Computed values

1. Ag$_{3}$BiSe$_{4}$ in No. 31: LDA density of states within about 0.4 eV of the Fermi level 0.571 states/eV per atom
2. NbNi$_{4}$ in No. 74, (001) face, slab thickness = 6.1 Å: LDA work function 5.11 eV
3. VNi in P4/nmm: r²SCAN+rVV10 density of states within about 0.2 eV of the Fermi level 0.756 states/eV per atom, mean Fermi velocity 3.102 10⁵ m/s
4. FeSi in Pm-3m, In substituting for Si, 1 in 16: AM05 (remark: doubtful: it includes the strain energy of another functional's geometry) substitution energy 3.02 eV
5. SrAg$_{2}$GaSi in No. 107, (100) face, slab thickness = 8.9 Å: r²SCAN density of states within about 0.2 eV of the Fermi level 0.305 states/eV per atom
6. Ta$_{2}$Au in No. 69: r²SCAN density of states within about 0.4 eV of the Fermi level 0.612 states/eV per atom
7. Cu$_{2}$HfS$_{3}$ in No. 11, (010) face, slab thickness = 5.5 Å: GGA-PBEsol surface energy 0.76 J/m2
8. Sc$_{5}$Ga$_{2}$Si in No. 69, Nb at the Sc position (11-fold site), 1/20 substitution: OFR2 (remark: doubtful: it includes the strain energy of another functional's geometry) substitution energy 0.82 eV
9. Mn$_{3}$Ni$_{2}$ in No. 123: PET-OMat-S (machine-learned potential) elastic constant C44 93.45 GPa, Poisson's ratio (Hill average) 0.334
10. Si$_{2}$CN$_{4}$ in No. 41, Ir at the Si position, doped with 25% iridium: rev-vdW-DF2 net spin moment of the cell 0.963 μB, largest spin moment on one atom 0.463 μB
11. ordered Hf$_{0.5}$Zr$_{0.5}$Se$_{2}$I$_{2}$ in No. 1: rev-vdW-DF2 volume 31.7 Å³/atom
12. ordered Ge$_{0.4}$Si$_{0.6}$ in No. 15, (110) face, slab thickness 9.4 Å, H-passivated: LDA (remark: doubtful: it includes the strain energy of another functional's geometry) surface energy relative to the bulk and H2 molecules 0.246 J/m²
13. CaPdAgSi2 in I-4m2, (100) surface, 10.5 Å film: rMS-RPBEl work function 3.92 eV
14. SiP in P-3m1, neutral P vacancy, 36-atom cell, P-rich: r²SCAN+D3(BJ) defect formation energy 3.08 eV
15. ScCoGe in No. 189, (10-10) face, slab thickness = 5.5 Å: r²SCAN net moment 0.50 μB/atom
16. ordered VSnS$_{1.5}$Se$_{2.5}$, neutral S vacancy (site 2 of 3) in a sheet, cell size N$_{atoms}$ = 36: GGA-PBEsol work function 5.23 eV
17. La$_{2}$Pt$_{3}$Sn in No. 194, In at the Sn position, 1/6 substitution: GGA-PBEsol substitution energy 0.60 eV
18. TaNi8 in I4/mmm: r²SCAN lattice constant a 7.534 Å, lattice constant c 3.537 Å
19. SrPdAuAs$_{2}$ in No. 129: r²SCAN volume 20.9 Å³/atom
20. TaNb$_{4}$VC$_{3}$ in No. 156, O at the C position (next to 3 Nb and 3 V), 1/12 substitution: LDA (remark: doubtful: it includes the strain energy of another functional's geometry) substitution energy -3.15 eV
21. ordered YSc$_{0.5}$Ga$_{0.5}$N$_{2}$ in No. 12: r²SCAN+D3(BJ) volume 12.4 Å³/atom
22. BaAuO2 in R-3m, (11-20) surface, 6.3 Å film: BEEF-vdW density of states within about 0.2 eV of the Fermi level 1.742 states/eV per atom
23. BaAg2GeSe4 in I-42m: r²SCAN volume 26.9 Å³/atom; vs experimental value: BaAg2GeSe4 (I222): volume = 26.44 Å³/atom (diffraction)
24. PtTe2 in P-3m1, Nb substituting for Pt, 11.1% Nb: r²SCAN lattice constant a 4.003 Å, lattice constant c 5.901 Å, mean distance from the doped site to its 6 nearest neighbours 2.816 Å, change in volume per atom 4.250 %